First-principles data

- Al2GaIn2Sb5 in No. 160: AM05 volume 31.5 Å³/atom
- ScYGe2O7 in No. 5, -0.8% equibiaxial strain in (001): PBEsol volume 12.9 Å³/atom
- monoclinic HfO2: r2SCAN volume 11.4 Å³/atom [experiment: volume = 11.53 Å³/atom (diffraction)]
- body-centered cubic Au: EAM (force field) volume 16.7 Å³/atom [experiment: Au (Fm-3m): volume = 16.88 Å³/atom (293 K, diffraction)]
- Ba2PtCuSb2 in P-6m2: PET-OMAD-S (machine-learned potential) volume 28.6 Å³/atom
- Rb3O4F in No. 139: r2SCAN volume 20.2 Å³/atom
- AlCu2BSe4 in No. 82: r2SCAN+D4 volume 19.0 Å³/atom
- Zr2N2O in No. 139: LDA volume 17.2 Å³/atom